Simulation summary

Pt2GeCO2 [Pc, #7]; DFT (PBEsol); lattice constant a: 5.271 Å; lattice constant b: 5.412 Å; lattice constant c: 5.303 Å
zinc-blende aluminum nitride; r2SCAN meta-GGA (remark: doubtful: it includes the strain energy of another functional's geometry); energy of formation: -1.67 eV/atom; vs measured: AlN (hexagonal, P63mc): formation enthalpy = -318 kJ/mol (298.15 K)
ordered Ta0.5Nb0.5W2.5Mo0.5 [R3m, #160], neutral W antisite on the Ta site (W_Ta), supercell of 32 atoms; optB88-vdW; density of states within about 0.4 eV of the Fermi level: 0.445 states/eV per atom
YTeF [R-3m, #166], (11-20) facet, film 6.1 angstroms in thickness; DFT (PBEsol); ionization energy: 4.52 eV
ordered In0.75Ga0.25Te0.25Se0.75 [P3m1, #156], neutral Se vacancy defect (Vac_Se) (site 1 of 3), 32-atom cell, chemical potentials of the pure elements; PBE+D3(BJ); defect formation energy: 2.35 eV
TaWSe4 [C2/m, #12]; DFT (PBE) (remark: doubtful: it includes the strain energy of another functional's geometry); energy of formation: -0.65 eV/atom
Pt2Pd3 [C2/m, #12]; WC; density of states within about 0.2 eV of the Fermi level: 2.009 states/eV per atom
ZnSn2O5 [Cmcm], (001) surface, 15.6 Å film; DFT (PBE); mean distance to the nearest neighbour: 2.017 Å; distance between the film's outermost nuclei: 13.97 Å; shortest distance between two atoms: 1.904 Å
hafnia [Pca2_1, #29], (100) facet, film 5.3 angstroms in thickness; PBE0@PBE; calculated band gap: 6.63 eV; vs measured: bulk HfO2 (monoclinic, P21/c): band gap = 6.0 eV (approximate)
ordered SnS1.5Se0.5 [R-3m, #166]; r2SCAN meta-GGA; lattice constant a: 7.525 Å; lattice constant c: 18.03 Å
half-Heusler ScNiSb; r2SCAN meta-GGA; lattice constant a: 6.084 Å; density: 6.649 g/cm³; mean distance to the nearest neighbour: 2.634 Å; shortest distance between two atoms: 2.634 Å; vs measured: a = 6.07 Å (X-ray diffraction)
ordered Ba0.5Sr0.5Pd2As2 [C2/m, #12]; DFT (PBE); lattice constant a: 11.34 Å; lattice constant b: 4.492 Å; lattice constant c: 9.012 Å
Ni3Al4 [C2/m, #12]; DFT (PBE); lattice constant a: 11.41 Å; lattice constant b: 3.883 Å; lattice constant c: 4.798 Å; density: 4.657 g/cm³; mean distance to the nearest neighbour: 2.417 Å; β of the conventional cell: 107.7 °
Cs2PdI2F4 [C2/m, #12]; DFT (PBE); lattice constant a: 10.88 Å; lattice constant b: 7.369 Å; lattice constant c: 8.819 Å; density: 4.068 g/cm³; mean distance to the nearest neighbour: 2.405 Å; β of the conventional cell: 125.9 °
Cd2HgSeTe2 [P3m1], (11-20) surface, 9.0 Å film; HSEsol; calculated band gap: 1.75 eV
hexagonal magnesium diboride, (11-20) facet, film 10.6 angstroms in thickness; DFT-LDA; density of states within about 0.2 eV of the Fermi level: 0.300 states/eV per atom
iron phosphorus trisulfide [C2/m, #12], nanosheet, 2-layer; rev-vdW-DF2; mean distance to the nearest neighbour: 2.130 Å; height between the outermost atoms: 9.434 Å; mean spacing of the layers: 6.302 Å
ordered Ge0.5Si0.5O2 [P2_1/c, #14], neutral O vacancy defect (Vac_O) (next to 2 Ge and 1 Si), supercell of 36 atoms; PBEsol+D3(BJ); calculated widest gap near the Fermi level: 2.757 eV; calculated gap between filled and empty levels: 2.757 eV
ordered Mg0.2Hg0.8S [I-4m2, #119], P dopant on a S site (P_S) (site 2 of 3), 10% P substitution; DFT (PBEsol); lattice constant a: 4.095 Å; lattice constant c: 29.56 Å; mean distance from the doped site to its 4 nearest neighbours: 2.460 Å; change in volume per atom: -0.358 %
SrCaCu3O5 [Imm2, #44]; MACE-MPA-0 (machine-learned potential) (remark: doubtful: the cell and its end members may not have kept one structure); energy of mixing from Sr2Cu3O5 and Ca2Cu3O5 in the Immm structure: 7.983 meV/atom
LiBaBi [P-62m, #189], (10-10) facet, film 21.8 angstroms in thickness; DFT (PBEsol); calculated smallest direct gap: 0.416 eV
ordered MoS1.5Se0.5 [P2_1/m, #11], nanosheet, 2-layer; HSE06 hybrid DFT; calculated smallest direct gap: 2.022 eV
Sb2SSeTe [R3m, #160], nanosheet, 2-layer; r2SCAN+D3(BJ) (remark: doubtful); ionization energy: 5.97 eV
ordered CdS0.2Te0.8 [Cm, #8]; HSE06@PBE; calculated band gap: 1.02 eV
Cu2TlS2 [I4/mmm, #139], (101) facet, film 7.1 angstroms in thickness; DFT (PBEsol); surface energy: 0.44 J/m2
Sb2SeTe2 [R3m, #160]; PBE+D3 (remark: doubtful: it includes the strain energy of another functional's geometry); energy of formation: -0.16 eV/atom
ZrSeTe, Y dopant on a Zr site (Y_Zr) in a sheet, 25% Y substitution; PBE+SOC (remark: doubtful); density of states within about 0.4 eV of the Fermi level: 0.240 states/eV per atom
NiPd, (110) surface slab, parent-cubic {100} orientation, thickness of about 8 Å, with replacement of the outermost nickel by cobalt; DFT (PBE); density of states within about 0.2 eV of the Fermi level: 1.622 states/eV per atom; spin polarisation near the Fermi level: -79.95 %; largest spin moment on one atom: 2.098 μB
InGaAlAs3, (010) film, about 10 Å thick ({100} on the underlying tetragonal axes); HSE06@PBE; ionization energy: 5.32 eV
rock-salt zirconium monocarbide [Fm-3m, #225]; DFT (PBEsol); energy of formation: -0.93 eV/atom; vs measured: formation enthalpy = -201.1 kJ/mol (298 K)
Ba2ZrTiO6 [P4mm], neutral O vacancy (next to 1 Ti), 30-atom cell; DFT (PBEsol) (remark: doubtful: the moment doesn't fit the electron count, so bands are partly filled on this k-mesh); net spin moment of the cell: 1.538 μB; largest spin moment on one atom: 0.230 μB
CeS [Fm-3m], (110) surface, 10.1 Å film; r2SCAN meta-GGA (remark: doubtful); density of states within about 0.2 eV of the Fermi level: 2.634 states/eV per atom